r2SCAN+U run on Mn2WO5 (manganese tungsten oxide) (I4_1/amd, No. 141) finished: maximum atomic magnetic moment μ_max = 4.26 Bohr magnetons, saturation magnetization = 0.00 T, energy advantage of parallel spin alignment over the best alternative arrangement = -31 meV per magnetic atom
r2SCAN meta-GGA run on Sr4Co2Fe2O11 (strontium cobalt iron oxide) (Immm, No. 71) finished: maximum atomic magnetic moment μ_max = 3.31 Bohr magnetons, saturation magnetization = 0.00 T, magnitude of the spin polarisation of the Fermi-level density of states = 0.0 %, energy advantage of parallel spin alignment over the best alternative arrangement = -137 meV per magnetic atom
r2SCAN+rVV10 run on V2O3F2 (Cmmm, No. 65) finished: maximum atomic magnetic moment μ_max = 0.80 Bohr magnetons, saturation magnetization = 0.00 T, magnitude of the spin polarisation of the Fermi-level density of states = 0.0 %, energy advantage of parallel spin alignment over the best alternative arrangement = -27 meV per magnetic atom
GGA-PBE run on Ruddlesden-Popper Cr2Sr3O7 (I4/mmm, No. 139) finished: maximum atomic magnetic moment μ_max = 1.46 Bohr magnetons, saturation magnetization = 0.00 T, magnitude of the spin polarisation of the Fermi-level density of states = 0.0 %, energy advantage of parallel spin alignment over the best alternative arrangement = -70 meV per magnetic atom
r2SCAN meta-GGA run on Fe-Ni compound FeNi (R-3m, No. 166) finished: maximum atomic magnetic moment μ_max = 2.91 Bohr magnetons, saturation magnetization = 1.83 T, magnitude of the spin polarisation of the Fermi-level density of states = 71 %, energy advantage of parallel spin alignment over the best alternative arrangement = 83 meV per magnetic atom; vs measured: Fe0.5Ni0.5 (alloy, Fm-3m): ordered moment 2.54 μB (single crystal, for Fe, 300 K, disordered, neutron scattering); FeNi (Fm-3m): saturation magnetisation 1.6 T (nominal composition, typical value)
r2SCAN meta-GGA run on CuCs2B2O5 (Cc, No. 9) finished: maximum atomic magnetic moment μ_max = 0.68 Bohr magnetons, saturation magnetization = 0.00 T, energy advantage of parallel spin alignment over the best alternative arrangement = -2 meV per magnetic atom
r2SCAN+rVV10 run on CoB2O3F2 (Cmc2_1, No. 36) finished: maximum atomic magnetic moment μ_max = 2.54 Bohr magnetons, saturation magnetization = 0.00 T, energy advantage of parallel spin alignment over the best alternative arrangement = -1 meV per magnetic atom
r2SCAN+U run on CaFeO3 (calcium iron oxide) (R-3c, No. 167) finished: maximum atomic magnetic moment μ_max = 3.48 Bohr magnetons, saturation magnetization = 0.87 T, magnitude of the spin polarisation of the Fermi-level density of states = 100 %; vs measured: CaFeO3 (Pnma): ordered moment 3.5 μB (for Fe, the larger of two Fe moments, in a spiral model, at 15 K, by neutron diffraction, on a powder)
r2SCAN+U run on CoCrF6 (cobalt chromium fluoride) (P-1, No. 2) finished: maximum atomic magnetic moment μ_max = 3.14 Bohr magnetons, saturation magnetization = 0.13 T, energy advantage of parallel spin alignment over the best alternative arrangement = -72 meV per magnetic atom
r2SCAN meta-GGA run on MnFeBeB (manganese iron beryllium boride) (Pmc2_1, No. 26) finished: maximum atomic magnetic moment μ_max = 2.42 Bohr magnetons, saturation magnetization = 1.37 T, magnitude of the spin polarisation of the Fermi-level density of states = 24 %, energy advantage of parallel spin alignment over the best alternative arrangement = 125 meV per magnetic atom
r2SCAN+U run on thortveitite-type Co2As2O7 finished: maximum atomic magnetic moment μ_max = 2.63 Bohr magnetons, saturation magnetization = 0.00 T, energy advantage of parallel spin alignment over the best alternative arrangement = -10 meV per magnetic atom
r2SCAN+U run on Y2CuTiO6 (yttrium copper titanium oxide) (P2_1/m, No. 11) finished: maximum atomic magnetic moment μ_max = 0.63 Bohr magnetons, saturation magnetization = 0.00 T, energy advantage of parallel spin alignment over the best alternative arrangement = -7 meV per magnetic atom
GGA-PBE run on K2MnIrO6 (Fm-3m) finished: maximum atomic magnetic moment μ_max = 2.30 Bohr magnetons, saturation magnetization = 0.08 T, magnitude of the spin polarisation of the Fermi-level density of states = 13 %, energy advantage of parallel spin alignment over the best alternative arrangement = 37 meV per magnetic atom
r2SCAN+rVV10 run on Ruddlesden–Popper Co2Sr3O5Cl2 finished: maximum atomic magnetic moment μ_max = 2.63 Bohr magnetons, saturation magnetization = 0.00 T
r2SCAN+U run on ordered W0.5Mo0.5F3 (P4/mmm, No. 123) finished: maximum atomic magnetic moment μ_max = 1.74 Bohr magnetons, saturation magnetization = 0.00 T, energy advantage of parallel spin alignment over the best alternative arrangement = -101.9 meV per magnetic atom
r2SCAN meta-GGA run on Li2ThMn4Ge4 (I4/mmm) finished: maximum atomic magnetic moment μ_max = 3.62 Bohr magnetons, saturation magnetization = 0.00 T, magnitude of the spin polarisation of the Fermi-level density of states = 0.0 %, energy advantage of parallel spin alignment over the best alternative arrangement = -126 meV per magnetic atom
r2SCAN meta-GGA run on Cu4NiO5 (copper nickel oxide) (C2/m, No. 12) finished: maximum atomic magnetic moment μ_max = 1.52 Bohr magnetons, saturation magnetization = 0.00 T, energy advantage of parallel spin alignment over the best alternative arrangement = -124 meV per magnetic atom
r2SCAN meta-GGA run on MgMn3C (magnesium manganese carbide) (P4mm, No. 99) finished: maximum atomic magnetic moment μ_max = 3.26 Bohr magnetons, saturation magnetization = 0.00 T, magnitude of the spin polarisation of the Fermi-level density of states = 0.0 %, energy advantage of parallel spin alignment over the best alternative arrangement = -9.6 meV per magnetic atom
GGA-PBE run on 4H-BaRuO3 (P63/mmc) finished: maximum atomic magnetic moment μ_max = 0.63 Bohr magnetons, saturation magnetization = 0.00 T, magnitude of the spin polarisation of the Fermi-level density of states = 0.0 %, energy advantage of parallel spin alignment over the best alternative arrangement = -11.4 meV per magnetic atom; vs measured: BaRuO3 (3C cubic perovskite, Pm-3m): saturation moment per atom 0.16 μB
r2SCAN meta-GGA run on TiH (titanium hydride) (Fm-3m, No. 225) (remark: the magnetic order is undecided) finished: maximum atomic magnetic moment μ_max = 0.75 Bohr magnetons, saturation magnetization = 0.00 T, magnitude of the spin polarisation of the Fermi-level density of states = 0.0 %, energy advantage of parallel spin alignment over the best alternative arrangement = -2 meV per magnetic atom
r2SCAN+rVV10 run on alabandite (MnS) finished: maximum atomic magnetic moment μ_max = 4.28 Bohr magnetons, saturation magnetization = 0.00 T, energy advantage of parallel spin alignment over the best alternative arrangement = -123 meV per magnetic atom; vs measured: ordered moment 5 μB (α, for Mn, 4.2 K)
r2SCAN meta-GGA run on B20 FeSi (remark: the magnetic order is undecided) finished: maximum atomic magnetic moment μ_max = 1.20 Bohr magnetons, saturation magnetization = 0.56 T, magnitude of the spin polarisation of the Fermi-level density of states = 82 %; vs measured: FeSi (phase not stated): saturation moment per atom 0.1 μB (5 K, disordered alloy, per Fe atom, magnetisation measurements)
r2SCAN meta-GGA run on YbBiO4 (ytterbium bismuth oxide) (Fddd, No. 70) (remark: the magnetic order is undecided) finished: maximum atomic magnetic moment μ_max = 0.91 Bohr magnetons, saturation magnetization = 0.00 T
r2SCAN+U run on alpha-MnSO4 finished: maximum atomic magnetic moment μ_max = 4.24 Bohr magnetons, saturation magnetization = 0.00 T, energy advantage of parallel spin alignment over the best alternative arrangement = -4.8 meV per magnetic atom; vs measured: ordered moment 4.8 μB (orthorhombic, for Mn, 4.2 K)
r2SCAN+U run on Fe4Ga3AlO12 (iron gallium aluminum oxide) (Pm, No. 6) finished: maximum atomic magnetic moment μ_max = 3.92 Bohr magnetons, saturation magnetization = 0.00 T, energy advantage of parallel spin alignment over the best alternative arrangement = -238.9 meV per magnetic atom
r2SCAN+rVV10 run on pyrite-type MnTe2 finished: maximum atomic magnetic moment μ_max = 4.36 Bohr magnetons, saturation magnetization = 0.00 T, magnitude of the spin polarisation of the Fermi-level density of states = 0.0 %, energy advantage of parallel spin alignment over the best alternative arrangement = -110 meV per magnetic atom; vs measured: ordered moment 4.28 μB (for Mn, 4 K, neutron diffraction)
r2SCAN+U run on SrCoFeO4 (strontium cobalt iron oxide) (Cc, No. 9) finished: maximum atomic magnetic moment μ_max = 3.63 Bohr magnetons, saturation magnetization = 0.11 T, energy advantage of parallel spin alignment over the best alternative arrangement = -288 meV per magnetic atom
GGA-PBE run on WMnB2 (tungsten manganese boride) (Pmc2_1, No. 26) finished: maximum atomic magnetic moment μ_max = 1.85 Bohr magnetons, saturation magnetization = 0.00 T, magnitude of the spin polarisation of the Fermi-level density of states = 0.0 %, energy advantage of parallel spin alignment over the best alternative arrangement = -4 meV per magnetic atom
r2SCAN+U run on Ra3CoO5 (radium cobalt oxide) (I4/mcm, No. 140) finished: maximum atomic magnetic moment μ_max = 2.95 Bohr magnetons, saturation magnetization = 0.00 T, energy advantage of parallel spin alignment over the best alternative arrangement = -1 meV per magnetic atom
r2SCAN meta-GGA run on MnFe3As2 (manganese iron arsenide) (P4mm, No. 99) finished: maximum atomic magnetic moment μ_max = 3.81 Bohr magnetons, saturation magnetization = 0.00 T, magnitude of the spin polarisation of the Fermi-level density of states = 0.0 %, energy advantage of parallel spin alignment over the best alternative arrangement = -51 meV per magnetic atom
r2SCAN+rVV10 run on TlMnF4 (C2/c) (remark: the magnetic order is undecided) finished: maximum atomic magnetic moment μ_max = 3.24 Bohr magnetons, saturation magnetization = 0.53 T, energy advantage of parallel spin alignment over the best alternative arrangement = 0.0 meV per magnetic atom; vs measured: TlMnF4 (phase not stated): ordered moment 3.13 μB (for Mn, 1.34 K, neutron powder diffraction)
r2SCAN meta-GGA run on Ni2FeSe2 (Ibam) finished: maximum atomic magnetic moment μ_max = 3.00 Bohr magnetons, saturation magnetization = 0.00 T, magnitude of the spin polarisation of the Fermi-level density of states = 0.0 %, energy advantage of parallel spin alignment over the best alternative arrangement = -24.4 meV per magnetic atom